Task: estimate the r2SCAN+D3(BJ)-ATM result for TiGeSi2N4O2 in P1.
Answer: V/N 13.3 Å³ per atom

Q: What does DFT-PBE give for CdZn3S2Se2 in Pm?
A: The polycrystalline longitudinal sound velocity is 4.381 km/s, the transverse wave speed c_T in a polycrystalline solid is 2.285 km/s and the Θ_D (elastic) is 266.4 K.

Task: estimate the SevenNet-l3i5+D3(BJ) (machine-learned potential) result for neutral tin on the antimony site (Sn_Sb) in a sheet of ScSnSbTe4 (28-atom simulation cell, with respect to the elemental phases).
Answer: defect formation energy -0.35 eV

Task: estimate the DFT-PBEsol result for Al2Ga2GeO8 in C2/m.
Answer: reciprocal of the direction-averaged inverse hole effective mass 2.992 m₀, arithmetic mean of the Voigt and Reuss shear moduli 90.60 GPa, modulus of elasticity (Hill average) 230.6 GPa, VRH Poisson's ratio 0.273 and polycrystalline longitudinal sound velocity 7.710 km/s

Task: estimate the DFT-PBE result for Mg4SiGe in P4/mmm.
Answer: density 2.525 g/cm^3, mean distance to the closest neighbouring atom 2.762 Å, Si–neighbour distance averaged over the 8 closest atoms 2.760 Å and Ge–neighbour distance averaged over the 8 closest atoms 2.770 Å

Task: estimate the DFT-r2SCAN result for the neutral hydrogen interstitial (H_i) in ZnMgO2 in P3m1 (36-atom simulation cell, with respect to the elemental phases) (remark: doubtful: it includes the strain energy of another functional's geometry).
Answer: defect formation energy 1.75 eV

Task: estimate the DFT-PBE result for NiTiGe2 (100) in Pmn21 (3.9 Å thick film).
Answer: calculated band gap E_g 0.00 eV

Task: estimate the DFT-PBEsol result for Zn3MgS3Se in Cm.
Answer: smallest interatomic separation 2.310 Å

Q: What does PBE+D3(BJ) give for the (010) surface of Al3AsSb2 in Imm2 (6.4 Å film)?
A: The ionization energy is 5.14 eV.

Task: estimate the DFT-PBE result for neutral bismuth on the gallium site (Bi_Ga) in Bi2AlGa in P-4m2 (32 atoms/cell).
Answer: average outward relaxation of the first-neighbor shell around the defect 0.291 Å and maximum host-atom displacement 0.291 Å

Q: What does r2SCAN+D3(BJ)-ATM give for Si substituting for N (next to 1 Ga) in Sr6AlGaN6 in P-6 (1 in 12)?
A: The total spin moment per cell is 1 μB and the largest atomic spin magnetic moment is 0.198 μB.

Q: What does DFT-PBEsol give for NaLaHfZrO6 in Cm?
A: The Zr–neighbour distance averaged over the 6 closest atoms is 2.089 Å and the Hf–neighbour distance averaged over the 6 closest atoms is 2.076 Å.

Q: What does DFT-PBE give for CdZn3Se4 in P-43m?
A: The a-axis lattice constant is 5.856 Å.

Task: estimate the DFT-PBE result for a neutral vacant nitrogen site (Va_N) (site 6 of 8) in Si5GeN8 in Pm (28 atoms/cell).
Answer: calculated largest E_g near the Fermi energy 1.083 eV and calculated energy of the lowest unoccupied state relative to the highest occupied state 0.000 eV

In the lab, SnO2 (P42/mnm) shows an ionisation energy of 8.6 eV.
Task: estimate the PBEsol+D3(BJ) result for stannic oxide (100) in I4/m (10.7 Å thick film).
Answer: ionization energy 7.17 eV

Q: What does DFT-PBEsol give for AlGa3P2As2 in Cm?
A: The V/N is 21.4 Å³ per atom.

Task: estimate the DFT-PBEsol result for the (100) surface of WP2 in C2/m (7.4 Å film).
Answer: WF 4.74 eV

Task: estimate the DFT-PBEsol result for SnSi2CGe2 (010) in Imm2 (7.7 Å thick film).
Answer: E_surf 1.04 J/m2

Task: estimate the r2SCAN+SOC result for In substituting for Si (site 4 of 9) in GeSi9C2 in Cm (1 in 18).
Answer: near-Fermi-level density of states (DOS, window half-width ≈ 0.4 eV) 0.165 states/eV per atom

Q: What does TPSS give for a gallium atom occupying an aluminum lattice site (Ga_Al) in Al12Nb in Im-3 (on 1 of 24 sublattice sites)?
A: The near-Fermi-level density of states (DOS, window half-width ≈ 0.4 eV) is 0.460 states/eV per atom.

Q: What does DFT-r2SCAN give for Zr4CN3 in P2/m?
A: The a-axis lattice constant is 5.524 Å, the b-axis length is 3.212 Å, the unit-cell edge length c is 5.556 Å, the density is 7.056 g/cm^3, the mean distance to the closest neighbouring atom is 2.303 Å and the C–neighbour distance averaged over the 6 closest atoms is 2.299 Å.

Experiment gives PbS0.5Se0.5 (alloy, Fm-3m) a band gap of 0.33 eV (300 K).
Task: estimate the PBE0@PBE result for Pb2SSe in P2/m.
Answer: calculated band gap E_g 1.15 eV

Q: What does DFT-PBEsol give for NbBiSrBaO6 in I-4?
A: The density is 6.888 g/cm^3, the mean distance to the closest neighbouring atom is 2.155 Å, the a-axis lattice constant is 5.903 Å, the unit-cell edge length c is 8.617 Å, the Ba–neighbour distance averaged over the 8 closest atoms is 2.850 Å and the Sr–neighbour distance averaged over the 8 closest atoms is 2.762 Å.

Task: estimate the DFT-r2SCAN result for In4Ga3BAl2Sb10 in C2.
Answer: V/N 30.2 Å³ per atom

Q: What does DFT-r2SCAN give for a neutral vacant strontium site (Va_Sr) in HfFe2SrO6 in R3 (40 atoms/cell)?
A: The total spin moment per cell is 1.999 μB and the largest atomic spin magnetic moment is 3.980 μB.

Q: What does DFT-PBE give for TiMoN2 in P-6m2?
A: The a-axis lattice constant is 2.866 Å, the unit-cell edge length c is 5.578 Å, the density is 7.190 g/cm^3, the mean distance to the closest neighbouring atom is 2.154 Å and the smallest interatomic separation is 2.144 Å.

Task: estimate the DFT (LDA) result for a nanosheet of SnSb2Te4 in R-3m (1-layer-thick film).
Answer: E_vac − E_CBM 4.51 eV

Q: What does LAK give for Pd substituting for Pt (site 1 of 3) in Pt3Al in P4/mbm (1 in 24) (remark: doubtful: it includes the strain energy of another functional's geometry)?
A: The substitution energy E_sub is 0.23 eV.

Q: What does DFT-PBEsol give for the (110) surface of rock-salt TiN in Fm-3m (4.5 Å film)?
A: The near-Fermi-level density of states (DOS, window half-width ≈ 0.2 eV) is 0.531 states/eV per atom.

Task: estimate the DFT-PBE result for cadmium metaarsenate (11-20) in P-31m (7.3 Å thick film).
Answer: ionization energy 7.45 eV

Q: What does DFT-r2SCAN give for a neutral vacant indium site (Va_In) in AlInCu2O4 in C2/m (-0.5% biaxial strain in the (001) plane of the ordered structure, 32-atom supercell, referenced to the pure elements) (remark: doubtful: it includes the strain energy of another functional's geometry)?
A: The defect formation energy is 4.55 eV.

Task: estimate the DFT-r2SCAN result for a neutral Se vacancy in Sn2SeTe in R-3m (28-atom cell, from the pure elements) (remark: doubtful: it includes the strain energy of another functional's geometry).
Answer: defect formation energy 1.94 eV